DFT results

| compound | symmetry | case | experiment | functional | remark | result |
|---|---|---|---|---|---|---|
| Ca2MnI6 | R-3 | - | - | LDA | - | magnetic moment per atom 0.56 μ_B/atom |
| B<sub>7</sub>NP<sub>6</sub> | I-4m2, No. 119 | - | - | GFN1-xTB (tight binding) | - | harmonic average of the effective mass of holes over crystal directions 0.297 m_e |
| Ag<sub>3</sub>CeSb<sub>2</sub> | P-3m1, No. 164 | - | - | r²SCAN | - | largest single-site spin moment (m<sub>max</sub>) 0.906 μ_B |
| Zr<sub>3</sub>Ge<sub>4</sub> | Cmcm, No. 63 | ε<sub>biax</sub> = +1% in the (100) plane | - | PBEsol | - | cell volume per atom 18.5 Å³ per atom |
| YSiGe | P-6m2 | P-6m2 order with 33% unlike pairs | - | r²SCAN | doubtful | DOS near E<sub>F</sub> (about ±0.4 eV) 0.508 states/eV per atom |
| PtPdOCl<sub>2</sub> | C2/c, No. 15 | - | - | MACE-MPA-0 (machine-learned potential) | doubtful: it relaxed to a cell whose proportions differ from the given one's by over 8% | cell volume per atom 22.1 Å³ per atom |
| K2CoTe2 | Ibam | spins alternating (010) planes | - | BLYP | doubtful: it includes the strain energy of another functional's geometry | total energy with respect to the ferromagnetically initialised solution -10.18 meV per Co atom |
| AlCdCuTe<sub>3</sub> | Cm, No. 8 | - | - | PBEsol | - | harmonic average of the effective mass of holes over crystal directions 0.189 m_e; shear modulus (VRH average) 20.34 GPa; Young's modulus E in the Hill approximation 53.83 GPa; ν<sub>VRH</sub> 0.324; longitudinal sound velocity v<sub>l</sub> (polycrystalline) 3.746 km s⁻¹ |
| zircon-type scandium vanadate | - | -3.6% uniaxial deformation along [001] | - | vdW-DF3-opt2 | - | elastic strain energy 12.98 meV atom⁻¹; tension-positive uniaxial stress -10.11 GPa |
| SrSbAsO<sub>6</sub> | P312, No. 149 | - | - | WC | - | electron effective mass 0.42 m_e |
| InAs (indium arsenide) | P-6m2, No. 187 | - | - | HSE06 | doubtful | mean Fermi velocity ⟨v<sub>F</sub>⟩ 11.96 10⁵ m/s |
| Sr2SH2 | P-3m1 | +6.75% shear strain between [1-100] and [0001] | - | HSE06 | - | calculated energy gap 2.77 eV |
| Mn<sub>2</sub>CoFe<sub>3</sub> | C2/m, No. 12 | ε<sub>biax</sub> = +0.8% in the (001) plane | - | PBEsol | doubtful | DOS near E<sub>F</sub> (about ±0.2 eV) 1.246 states/eV per atom; spin polarisation of the electronic states near the Fermi level 1.80 %; largest single-site spin moment (m<sub>max</sub>) 1.609 μ_B; elastic strain energy 1.456 meV atom⁻¹; average in-plane stress (tensile positive) 2.949 GPa |
| Al<sub>5</sub>Te<sub>6</sub> | C2/m, No. 12 | - | - | PBEsol | - | cell volume per atom 25.2 Å³ per atom |
| V2MoO8 | Cmm2 | - | - | r²SCAN | - | heat of formation -2.32 eV/atom |
| CuNiO2 | C2/c | - | - | AM05+SOC | - | DOS near E<sub>F</sub> (about ±0.2 eV) 0.399 states/eV per atom; largest single-site spin moment (m<sub>max</sub>) 0.667 μ_B; maximum magnitude of the site-projected orbital moment 0.053 μ_B |
| Ta<sub>2</sub>HfTe<sub>6</sub> | C2/m, No. 12 | - | - | r2SCAN+D3(BJ) | - | DOS near E<sub>F</sub> (about ±0.2 eV) 0.539 states/eV per atom |
| BaZnGe2O6 | R-3 | - | - | WC | - | shear modulus (VRH average) 47.35 GPa; Young's modulus E in the Hill approximation 123.8 GPa; elastic stiffness constant C<sub>11</sub> 243.2 GPa; elastic stiffness constant C<sub>12</sub> 83.00 GPa; elastic stiffness constant C<sub>13</sub> 33.47 GPa |
| chalcopyrite lithium gallium telluride | I-42d, No. 122 | - | band gap 2.41 eV | HSE06@PBE | - | calculated energy gap 2.39 eV |
| theta-CuAl<sub>2</sub> | I4/mcm, No. 140 | -2.25% uniaxial deformation along [100] | - | PBEsol | - | DOS near E<sub>F</sub> (about ±0.2 eV) 0.342 states/eV per atom; elastic strain energy 3.425 meV atom⁻¹; tension-positive uniaxial stress -3.066 GPa |
| Ta<sub>6</sub>GeSb | Pm-3, No. 200 | - | - | optB88-vdW | doubtful: it includes the strain energy of another functional's geometry | heat of formation 0.00 eV/atom |
| PtSmGe | Cmcm, No. 63 | - | - | HSE06 | - | DOS near E<sub>F</sub> (about ±0.4 eV) 0.673 states/eV per atom; largest single-site spin moment (m<sub>max</sub>) 5.182 μ_B |
| C10H8I2N2Pt | C2/c | at 4 GPa | C10H8I2N2Pt (C2/c) at ambient pressure: volume 13.24 Å³/atom (295 K, diffraction) | r2SCAN+D3(BJ) | - | cell volume per atom 10.8 Å³ per atom |
| InCuO | P21/m | at 3 GPa | - | r²SCAN | - | lattice parameter a 6.091 Å; b lattice parameter 5.564 Å; cell length c 6.220 Å; crystallographic density D<sub>x</sub> 6.681 g/cc; average nearest-neighbor distance 1.991 Å; smallest first-neighbour distance of copper 1.830 Å |